Calculated properties

DFT (r2SCAN) gives Ta₃C₂N (P3̄m1) a V/N of 11.0 Å³ per atom. r2SCAN+rVV10 gives TlLaMnO₄ (P4/nmm) a V/N of 14.2 Å³ per atom. hybrid DFT (HSE06) gives half-Heusler LiMgBi (F-43m) a calculated min. direct gap of 1.09 eV and a calculated density of 5.15 g/cm3. When it is measured, the band gap is 0.4 eV (antifluorite type). r2SCAN+rVV10 gives Rb₃VO₃Se (R3c) a calculated density of 3.67 g/cm3, an energy above the convex hull of competing phases of 15 meV/atom and an atomization energy per atom of 4.48 eV atom⁻¹. DFT (r2SCAN) gives SrSi₆N₈ (Imm2) a calculated min. direct gap of 4.11 eV. DFT-PBE predicts that EuCl2 (Pnma) has a calculated density of 4.73 g/cm3, an energy above the convex hull of competing phases of 20 meV/atom and an atomization energy per atom of 4.00 eV atom⁻¹. Experiment gives it a density of 4.9 g/cm³ (PbCl2 type, 298 K, X-ray diffraction). HSEsol predicts that MgBe4TeSe4 (I-4) has a V/N of 19.4 Å³ per atom. DFT (r2SCAN) gives KCuZrF₇ (Cmcm) a V/N of 13.3 Å³ per atom. Experimentally, it has a volume of 13.39 Å³/atom (diffraction). hybrid DFT (HSE06) predicts that Ca3Al2P4 (C2/c) has a calculated electronic band gap of 1.92 eV. DFT-PBE gives La2MgHfO6 (P21/c) a ΔHf of -3.32 eV atom⁻¹. DFT-PBE predicts that Co₂V₂O₇ (cobalt(II) pyrovanadate) (C2/m) has a max. atomic moment of 2.40 μB, a μ_0M_s of 0.00 T and a FM stabilisation energy against the most favourable competing order of -11 meV per magnetic atom. PBEsol+DMFT at 600 K with a fixed double counting predicts that TbMnC2 (Amm2) (double counting: fixed, kelvin: 600) (remark: 4f levels left out) has a smaller of the magnetic-ion shares of the valence and conduction band edge states in DMFT, taken as 0 when no gap exists or a wide band sets it of 0.0 %. DFT (r2SCAN) predicts that Th2Ru3Os3B2 (R-3m) has a calculated density of 14.67 g/cm3, an energy above the convex hull of competing phases of 56 meV/atom, an atomization energy per atom of 7.14 eV atom⁻¹ and an electronic DOS g(EF) of 0.46 per eV per atom. HSE06+D3 predicts that NaCdCl₃ (R3̄m) has a calculated electronic band gap of 4.32 eV. DFT (r2SCAN) gives VCoB (Pnma) a shear modulus of elasticity of 160 GPa and an elastic modulus (E) of 404 GPa. DFT (r2SCAN) gives cubic antiperovskite Sr₃SiO (Pm3̄m) (spin-restricted) a calculated electronic band gap of 0.08 eV. Experimentally, Sr3SiO (Pnma) has a band gap of 0.84 eV (powder, diffuse reflectance). r2SCAN0 predicts that Cs₂ZrF₆ (caesium hexafluorozirconate) (Fm3̄m) has a net magnetization of 0.00 Bohr magnetons per atom. r2SCAN+rVV10 predicts that WMoCl4F2 (Cm) has a max. atomic moment of 1.14 μB and a μ_0M_s of 0.29 T. r2SCAN+rVV10 gives Nb₂V₂O₇F₅ (P1) a calculated density of 3.81 g/cm3, an energy above the convex hull of competing phases of 10 meV/atom and an atomization energy per atom of 5.96 eV atom⁻¹. r2SCAN+U+rVV10 gives KFeSiO₄ (P6₃) a ΔHf of -2.41 eV atom⁻¹. DFT (r2SCAN) predicts that CaLaCd₂ (Fm3̄m) has a calculated density of 5.76 g/cm3, an energy above the convex hull of competing phases of -43 meV/atom, an atomization energy per atom of 2.46 eV atom⁻¹ and an electronic DOS g(EF) of 0.74 per eV per atom. DFT (r2SCAN) predicts that Ni₂Pt₃O₈ (R3̄m) has a calculated electronic band gap of 2.26 eV. DFT-PBE predicts that BaAu₂ (Pnma) has a ΔHf of -0.61 eV atom⁻¹. hybrid DFT (HSE06) gives KFeO₂ (potassium monoferrite) (P3₁21) a ΔHf of -1.74 eV atom⁻¹. Experiment gives KFeO2 (Pbca) a formation enthalpy of -1.79 eV/atom (298 K, thermochemical tables). DFT (r2SCAN) predicts that LuHfAsSe (R3m) has a shear modulus of elasticity of 43 GPa and an elastic modulus (E) of 114 GPa. DFT-PBE gives KBaBi (P63/mmc) a net magnetization of 0.00 Bohr magnetons per atom. DFT (r2SCAN) predicts that Li₂TcO₃ (C2/m) has a V/N of 8.9 Å³ per atom. r2SCANh predicts that KLi₃TiS₄ (P4̄3m) has a net magnetization of 0.00 Bohr magnetons per atom. r2SCAN+U gives YIG (yttrium iron garnet) a ΔHf of -2.58 eV atom⁻¹. In the lab, it shows a formation enthalpy of -4980 kJ/mol (cubic garnet, powder, 298 K, oxide melt drop solution calorimetry). r2SCAN+U predicts that Li₂MnSiO₄ (dilithium manganese silicate) (P1) has a ΔHf of -2.61 eV atom⁻¹. DFT-PBE gives La₃Cr₂Ta₂O₁₂ (P1) a net magnetization of 0.26 Bohr magnetons per atom. HSEsol gives Cs₂TlAcI₆ (Fm3̄m) a V/N of 55.3 Å³ per atom.